DFT results

PBE run on α-Cr (remark: doubtful) finished: average volume per atom = 11.5 Å³ per atom [observed: volume = 11.99 Å³/atom (diffraction)]
r2SCAN run on trigonal Ge3N4 [#159], +1% biaxial strain in the (10-10) plane (remark: doubtful) finished: directionally averaged hole effective mass (harmonic mean) = 1.406 m0
EAM (force field) run on hcp Cu, +2% biaxial strain in the (0001) plane, other dimensions held finished: ΔE vs. the undeformed cell = 9.293 meV per atom, average in-plane stress (tensile positive) = 6.092 GPa
PBE0@PBE run on rhombohedral GeMgN2 [#166], on the lattice of MgSnN2 finished: calculated minimum direct band gap = 2.567 eV [observed: GeMgN2 (Pna21): band gap = 4.28 eV (film, optical transmittance)]
PBE run on monoclinic AlGaInP3 [#8] finished: density = 3.737 g/cc, ⟨d_NN⟩ = 2.409 Å, cell length a = 13.25 Å, b lattice parameter = 3.990 Å, cell length c = 5.660 Å, lattice angle β of the conventional cell = 115.3 degrees
PBEsol run on cubic SeZn [#216], on the lattice of ZnS (remark: without LO-TO splitting) finished: highest-frequency Γ mode without LO–TO splitting = 270 cm⁻¹ [observed: unstrained SeZn (zinc blende, F-43m): highest zone-centre phonon = 205 cm⁻¹ (powder, 300 K, Raman scattering)]
PET-OMat-S (machine-learned potential) run on orthorhombic Cd2S3Sr [#65] (remark: without LO-TO splitting) finished: highest-frequency Γ mode without LO–TO splitting = 290 cm⁻¹
PET-MAD-S 1.6 (machine-learned potential) run on orthorhombic N8Sn3Zr3 [#44] (remark: without LO-TO splitting) finished: highest-frequency Γ mode without LO–TO splitting = 793 cm⁻¹
r2SCAN run on tetragonal Al2BiLaO6 [#132] finished: density = 7.658 g/cc, ⟨d_NN⟩ = 2.020 Å, cell length a = 5.322 Å, cell length c = 7.622 Å
LDA run on WMoN2 [P3m1], +1.5% biaxial strain in the (0001) plane finished: DOS within ~0.4 eV of E_F = 0.377 states/eV per atom, average in-plane stress (tensile positive) = 9.486 GPa
PET-OMAD-S (machine-learned potential) run on HfNb5C3N3 [Cm] finished: G_H = 148.6 GPa, E_VRH = 377.7 GPa, isotropic Poisson ratio (VRH) = 0.271, polycrystalline longitudinal sound velocity = 7.216 km s⁻¹, isotropic aggregate V_S = 4.043 km s⁻¹, Debye temperature from elastic constants = 602.8 K
LDA run on rhombohedral CHfN4Zr4 [#166], +4.5% uniaxial strain along [0001] finished: DOS within ~0.2 eV of E_F = 0.283 states/eV per atom, ΔE vs. the undeformed cell = 25.17 meV per atom, tension-positive uniaxial stress = 15.80 GPa
PET-OMAD-S (machine-learned potential) run on tetragonal BiO2Y2 [#139], +0.75% biaxial strain in the (001) plane finished: average volume per atom = 19.8 Å³ per atom
MS2 run on alpha-CTa2, -1% biaxial strain in the (0001) plane finished: DOS within ~0.2 eV of E_F = 0.221 states/eV per atom, ΔE vs. the undeformed cell = 5.376 meV per atom, average in-plane stress (tensile positive) = -6.103 GPa
PBE run on monoclinic N3Sc2Y [#12] finished: ΔE_f = -1.78 eV/atom
PET-OMat-S (machine-learned potential) run on MoSSe, two-dimensional (2D) nanosheet, +1.5% biaxial strain in its plane finished: lowest optical phonon frequency at Γ (imaginary shown as negative) = 122.3 cm⁻¹
MACE-MPA-0 (machine-learned potential) run on orthorhombic Ba3HfO9Sn2 [#65] finished: average volume per atom = 14.7 Å³ per atom
PBE0 run on CuInF4 [C2/m], -2.4% biaxial strain in the (001) plane, other dimensions held (remark: doubtful: the step to a band edge, which was taken from another method's bands, may not hold here) finished: calculated minimum direct band gap = 1.651 eV
r2SCAN run on orthorhombic TiW [#65] finished: ΔE_f = 0.00 eV/atom
PBE run on cubic AuCl6Na2Y [#225], at 6 GPa finished: cell length a = 10.13 Å, density = 3.479 g/cc, ⟨d_NN⟩ = 2.736 Å, shortest Cl–neighbor distance in the first coordination shell = 2.522 Å, longest Cl–X distance (X = first-shell neighbor) = 2.543 Å, relative volume variation = -13.62 %
GW (G0W0 from LDA) run on 2H-Te2W finished: calculated E_g = 1.11 eV [observed: Te2W (6-layer polytype, Pmn21): band gap = 0.03 eV (film, doped, 2 layers, 10 K, ARPES)]
MS2 run on GeSi5 [P-6m2] (remark: doubtful: it includes the strain energy of another functional's geometry) finished: ΔE_f = 0.03 eV/atom
PBE run on Sb4Se3Te3, two-dimensional (2D) nanosheet, -3% biaxial strain in its plane finished: ⟨d_NN⟩ = 2.866 Å, z_max − z_min of the atomic positions = 7.837 Å, shortest Te–neighbor distance in the first coordination shell = 2.970 Å, longest Te–X distance (X = first-shell neighbor) = 3.136 Å
HSE06 run on orthorhombic La2LuO7Ta [#65] finished: calculated E_g = 4.41 eV
CHGNet 0.3.0 (machine-learned potential) run on hcp Tm [#194], +1.5% biaxial strain in the (0001) plane finished: ΔE vs. the undeformed cell = 2.657 meV per atom, average in-plane stress (tensile positive) = 1.026 GPa
PBEsol run on monoclinic BaO6SrTi2 [#8], +1.5% biaxial strain in the (001) plane (remark: doubtful) finished: ε(0) = 79.8 [observed: unstrained Ba0.5Sr0.5TiO3 (alloy, Pm-3m): static permittivity = 1994 (ceramic, 298 K, at 100 MHz)]
LDA+SOC run on rhombohedral Li2O6TeZr [#146], -1.6% biaxial strain in the (0001) plane finished: average volume per atom = 10.2 Å³ per atom [observed: unstrained Li2O6TeZr (R3): volume = 10.69 Å³/atom (diffraction)]
rev-vdW-DF2 run on hexagonal In2PSbSr [#186], +1.5% uniaxial strain along [0001], other dimensions held finished: ΔE vs. the undeformed cell = 1.595 meV per atom, tension-positive uniaxial stress = 1.103 GPa
r2SCAN run on wurtzite GaP [#186] finished: bulk modulus B_0 = 90 GPa [observed: GaP (F-43m): bulk modulus = 89.3 GPa]
vdW-DF-cx run on full-Heusler Co2SnTi finished: calculated E_g = 0.00 eV
PBEsol run on trigonal C2NbSi [#156], -1.2% uniaxial strain along [0001] finished: average volume per atom = 12.0 Å³ per atom
rSCAN run on monoclinic AlGaIn2N4 [#6] finished: directionally averaged hole effective mass (harmonic mean) = 0.415 m0